Calculated properties

Formula & Space group & System & Method & Remark & Result & experiment \\
\hline
Mg$_3$BN$_3$ & P4/mmm & boron-site cobalt, site fraction 1/8 & HSE06 & doubtful: a hybrid seldom loses a moment, so this one has probably kept a false state from its start & calculated widest gap near the Fermi level 1.989 eV; calculated gap between filled and empty levels 0.000 eV; net spin moment of the cell 0.000 μB; largest spin moment on one atom 1.803 μB & - \\
chalcopyrite CdSiSb$_2$ & - & silicon-site gallium, site fraction 1/8 & HSE06 & - & calculated widest gap near the Fermi level 0.824 eV; calculated gap between filled and empty levels 0.000 eV & - \\
Mg2Cd4S3Se3 & P3m1 & - & r2SCANh & - & calculated widest gap near the Fermi level 2.133 eV; calculated gap between filled and empty levels 2.133 eV & - \\
EuFCl & P4/nmm & - & OFR2 & - & calculated widest gap near the Fermi level 0.609 eV; calculated gap between filled and empty levels 0.609 eV & - \\
cubic perovskite SrSiO$_3$ & - & silicon-site platinum, site fraction 1/8 & HSE06 & - & calculated widest gap near the Fermi level 3.387 eV; calculated gap between filled and empty levels 3.387 eV & - \\
LiCu$_2$SbSe$_4$ & I$\bar{4}$2m & - & r2SCAN & - & calculated widest gap near the Fermi level 0.769 eV; calculated gap between filled and empty levels 0.065 eV & - \\
defect chalcopyrite ZnGa2Se4 & I-4 & - & HSE06 & - & calculated widest gap near the Fermi level 2.521 eV; calculated gap between filled and empty levels 2.521 eV & band gap = 2.2 eV (defect chalcopyrite, 298 K, approximate) \\
wolframite-type ScTaO4 & P2/c & - & LDA & - & calculated widest gap near the Fermi level 4.072 eV; calculated gap between filled and empty levels 4.072 eV & - \\
monoclinic MgWO$_4$ & - & tungsten-site zinc, site fraction 1/4 & HSE06 & - & calculated widest gap near the Fermi level 1.746 eV; calculated gap between filled and empty levels 1.539 eV; net spin moment of the cell 4 μB; largest spin moment on one atom 0.858 μB & undoped MgWO4 (wolframite, monoclinic, P2/c): band gap = 4.06 eV \\
Ga2AlSb3 & Pmm2 & - & HSE06 & - & calculated widest gap near the Fermi level 1.050 eV; calculated gap between filled and empty levels 1.050 eV & - \\
double perovskite Ba$_2$ZnUO$_6$ & - & - & HSE06 & - & calculated widest gap near the Fermi level 3.617 eV; calculated gap between filled and empty levels 3.617 eV & - \\
tetragonal As1 Cs1 P2 Zn4 & #123 & substitutional B impurity at the Zn site, 1/16 substitution & HSE06 & - & calculated widest gap near the Fermi level 0.207 eV; calculated gap between filled and empty levels 0.000 eV & - \\